First-principles data

GLLB-SC run on MgZn5O6 (magnesium zinc oxide) [P-4m2], +0.75% axial strain in the [100] direction finished: computed smallest direct gap = 2.616 eV
LDA run on Ba2ZrSnO6 (barium zirconium tin oxide) [P4/mmm] finished: computed smallest direct gap = 2.149 eV [lab value: BaZr0.5Sn0.5O3 (alloy, Pm-3m): band gap = 4.2 eV (UV-vis diffuse reflectance at room temperature)]
HSE06 run on ordered Ge0.2Si0.8C [R3m], keeping the SnSi4C5 lattice finished: computed smallest direct gap = 4.210 eV
optB88-vdW run on zincblende TiC [F-43m] finished: computed smallest direct gap = 0.470 eV